Formula  Space group  System  measured  Functional  Remark  Volume per atom [Å^3/atom]
ordered Mg$_{0.25}$Cd$_{0.75}$Te  Amm2  -  -  PET-OMat-S (machine-learned potential)  -  35.9
lead manganese rhenium oxide (Pb$_{2}$MnReO$_{6}$)  Fm$\bar{3}$m  -  -  CHGNet 0.3.0 (machine-learned potential)  -  13.7
Pt2CoPdNi4Si4  Amm2  -0.5% biaxial strain in the (001) plane  -  HSE06  -  12.0
yttrium titanium fluoride (YTiF$_{6}$)  Fm$\bar{3}$m  -  -  LDA  -  16.9
cadmium mercury zinc telluride (CdHg$_{2}$Zn$_{2}$Te$_{5}$)  R3m  -  -  SevenNet-l3i5 (machine-learned potential)  -  33.8
ScIn3S6  R3  -  -  r2SCAN  -  22.1
TaW3Mo4Ru4Pt4  Immm  -4.5% biaxial strain in the (001) plane  -  r2SCAN  -  14.3
barium calcium cobalt silicide (BaCaCo$_{2}$Si$_{2}$)  P4mm  -  -  MACE-MPA-0 (machine-learned potential)  doubtful: it relaxed to a cell whose proportions differ from the given one's by over 8%  22.0
Ni3Sn  P63/mmc  -  volume 12.89 Å³/atom (diffraction)  r2SCAN  -  12.6
GeBi$_{2}$S$_{2}$Te$_{2}$  Imm2  under 4 GPa pressure  -  PET-MAD-S 1.6 (machine-learned potential)  -  27.7
rubidium zinc indium chloride (RbZnInCl$_{6}$)  P312  -  -  PBEsol+D3  -  28.3
PdNbNO  P4/nmm  -  -  LDA  -  10.4
Pt5Ga3  Pbam  -2% uniaxial strain along [001]  unstrained Pt5Ga3 (Cmmm): volume 14.74 Å³/atom (diffraction)  HSE06  -  14.8
Ir$_{3}$Rh$_{3}$Pt$_{2}$Al$_{8}$ intermetallic  Fmm2  Fmm2 configuration, 43% heteroatomic pairs  -  PBEsol  -  13.5
Mg$_{3}$Sc$_{2}$Co$_{2}$ intermetallic  C2/m  -1.6% strain applied along the [001] axis  -  PET-OMat-S (machine-learned potential)  -  18.6
zirconium niobium aluminum carbide (Zr$_{3}$NbAl$_{2}$C$_{2}$)  P3m1  -  -  PET-OMat-S (machine-learned potential)  -  16.7
Pt2FeCo  Imm2  -  -  PBEsol  -  13.2
IrCo$_{2}$Cu$_{2}$Al intermetallic  Imm2  under 12 GPa pressure  -  HSE06  doubtful  12.1
BaCuSb  P63/mmc  +0.5% biaxial strain in the (10-10) plane  -  PBEsol  -  28.2
Pt2Cu3  I4/mmm  -  -  PBEsol  -  12.9
Pt$_{7}$Ni intermetallic  Fm$\bar{3}$m  FM state  -  PBEsol  -  14.6
cobalt nickel silicide (CoNi$_{2}$Si$_{2}$)  I4/mmm  -  -  SevenNet-0 (machine-learned potential)  -  12.4
SrAg$_{2}$Al$_{3}$ intermetallic  P6/mmm  -  -  r2SCAN  -  20.2
Al$_{2}$GeS  I$\bar{4}$2d  under 2 GPa pressure  -  HSE06  -  21.3